DFT results

With r²SCAN, we obtain for a two-dimensional crystal of monoclinic BiSbTe$_3$ in P2$_1$/m (2 layers thick) a theoretical band gap of 0.64 eV.
Calculations on the monoclinic HfO$_2$(0 1 0) surface in P2$_1$/c (slab thickness = 10.4 Å) with PBE yield an IP of 3.67 eV.
With HSE06, we obtain for a (10$\bar{1}$0) surface slab of ZnTe (film thickness ~7 Å) a theoretical direct band gap of 2.667 eV.
With PBEsol+D3(BJ), we obtain for Zn$_{Al}$ (6-fold site) in monoclinic Ga$_2$Al$_2$SiO$_8$ in Cm (1/4 substitution) (remark: doubtful) a total spin magnetic moment of the cell of 1 μ_B.
With LDA, we obtain for the orthorhombic Zn$_3$S$_2$Se(1 0 0) surface in Imm2 (slab thickness = 7.6 Å) an E$_{vac}$ − E$_{CBM}$ of 3.80 eV.
With PBEsol, we obtain for the (100) surface of AlPO4 in I-4 (7.6 Å film) an E$_{surf}$ of 1.15 J m⁻².
With PET-OMat-S (machine-learned potential), we obtain for Ca4I5Br3 in Cm a formation energy per atom of -1.89 eV/atom.
Calculations on the PtSn4-type IrSn$_4$(1 1 0) surface (slab thickness = 11.3 Å) with WC yield a theoretical band gap of 0.00 eV. Measurements on bulk IrSn4 (I41/acd) find a band gap of 0 eV (a metal, no gap).
With HSE06, we obtain for a (010) film of SrCl2 (about 13 Å thick, with F for the outermost Cl) an E$_{vac}$ − E$_{CBM}$ of 1.18 eV.
With PBEsol, we obtain for Sc3Al2N5 in Immm a theoretical band gap of 0.42 eV.
Calculations on alpha-Sn in Fd-3m with PBEsol yield a cell volume per atom of 35.1 Å³/atom. In the lab, it shows a volume of 34.19 Å³/atom (diffraction).
Calculations on monoclinic HfZrSn$_2$S$_8$ in Pm with optB88-vdW yield a reciprocal of the direction-averaged inverse hole effective mass of 0.710 m_0.
With PBE+D3(BJ), we obtain for neutral v$_{Nb}$ in monoclinic NbS$_2$Cl$_2$ in C2/m (supercell of 30 atoms) (remark: doubtful) a total spin magnetic moment of the cell of 1 μ_B.
Calculations on the orthorhombic IrPtGe$_2$(0 1 0) surface in Pmn2$_1$ (slab thickness = 11.0 Å) with PBE (remark: doubtful: it includes the strain energy of another functional's geometry) yield an E$_{surf}$ of 1.80 J m⁻².
Calculations on the trigonal LaLuO$_3$(11$\bar{2}$0) surface in P3m1 (slab thickness = 7.5 Å) with HSE06@PBE yield an IP of 5.48 eV.
With PET-OMat-S (machine-learned potential), we obtain for Ge substituting for P in zinc-blende GaP in F-43m (1 in 16) a substitution energy E$_{sub}$ of 1.44 eV.
Calculations on the rutile-type SiO$_2$(1 1 0) surface (slab thickness = 8.9 Å) with PBEsol yield an E$_{vac}$ − E$_{CBM}$ of 4.16 eV. In the lab, SiO2 (amorphous) shows an electron affinity of 0.9 eV (298 K).
Calculations on monoclinic TiSiN$_2$O in Cc with rSCAN (remark: doubtful: it includes the strain energy of another functional's geometry) yield a formation energy per atom of -1.93 eV/atom.
With PBE, we obtain for Re substituting for Mo in WMoS2Se2 in P-6m2 (1 in 4) (remark: doubtful: it includes the strain energy of another functional's geometry) a substitution energy E$_{sub}$ of 1.70 eV.
With PET-OMat-S (machine-learned potential), we obtain for rhombohedral Sn$_3$GeTe$_3$Se in R3m an elastic tensor component C$_{44}$ of 24.15 GPa, a highest Γ-point phonon frequency of the simulation cell of 132.8 cm^-1, an alloy formation enthalpy from the R3m parent compounds Sn$_3$GeTe$_4$ and Sn$_3$GeSe$_4$ of 4.851 meV per atom, a Poisson's ratio (Voigt–Reuss–Hill average) of 0.271, a polycrystalline P-wave velocity of 2.865 km/s and an aggregate shear-wave velocity V$_S$ of 1.605 km/s.
Calculations on Sr3Fe2O5 in Immm with SevenNet-0 (machine-learned potential) (remark: without LO-TO splitting) yield a highest Γ-point phonon frequency of 441 cm^-1.
Calculations on monoclinic Sn$_2$SiGeO$_8$ in Pm with GW (G0W0@PBE) yield a theoretical band gap of 2.85 eV.
Calculations on the trigonal SrCd$_2$Sb$_2$(11$\bar{2}$0) surface in P$\bar{3}$m1 (slab thickness = 4.8 Å) with PBE yield an IP of 4.47 eV.
With PBEsol, we obtain for C$_{N}$ (next to 1 Ga, 2 Mg and 1 Sn) in monoclinic MgScGaSnN$_4$ in Pm (+3.6% biaxial strain in the (100) plane (indexed on the ordered cell), 1 in 16) a substitution energy E$_{sub}$ of 3.73 eV.
With PET-MAD-S 1.6 (machine-learned potential), we obtain for Zn substituting for Si (next to 3 Ni and 6 Pd) in Pd3Ni3GeSi2 in P3 (1 in 6) a substitution energy E$_{sub}$ of 0.71 eV.
Calculations on the monoclinic InGaS$_3$(0 1 0) surface in Cm (slab thickness = 7.7 Å) with HSE06@PBE yield a theoretical direct band gap of 2.941 eV. As measured, bulk InGaS3 (P61) has a band gap of 2.73 eV (imaging spectroscopic ellipsometry).
Calculations on bcc Fe in Im-3m with PBE yield an electronic DOS in a window of about ±0.2 eV centered on the Fermi energy of 0.961 states/eV per atom, a Fermi velocity averaged over the Fermi surface of 3.975 10⁵ m/s, an electron spin polarization in an energy window around E$_F$ of 47.77 % and a maximum local spin moment of 2.195 μ_B. In the lab, it shows an ordered moment of 2.22 μB (bcc, for Fe, polarised neutron diffraction).
With PBEsol, we obtain for Ge substituting for As in K3As in P63/mmc (1 in 6) (remark: doubtful: the moment doesn't fit the electron count, so bands are partly filled on this k-mesh) a total spin magnetic moment of the cell of 1.249 μ_B and a maximum local spin moment of 0.304 μ_B.
With PBE, we obtain for the monoclinic In$_2$Ga$_3$P$_5$(0 1 0) surface in Cm (slab thickness = 6.0 Å) an E$_{surf}$ of 0.69 J m⁻².
Calculations on tetragonal Mg$_2$SnP$_2$ in P$\bar{4}$m2 with MACE-MPA-0 (machine-learned potential) yield a highest Γ-point phonon frequency of the simulation cell of 250.7 cm^-1.
With PET-MAD-S 1.6 (machine-learned potential), we obtain for rhombohedral Sr$_2$PbAl$_3$Ge$_3$H$_3$ in R3 a bulk elastic modulus of 46 GPa.
With r²SCAN, we obtain for the m-ZrO$_2$(0 1 0) surface (slab thickness = 7.8 Å) an average nearest-neighbor distance of 2.023 Å, a geometric slab thickness excluding atomic radii of 6.834 Å and a closest atom–atom distance of 1.928 Å.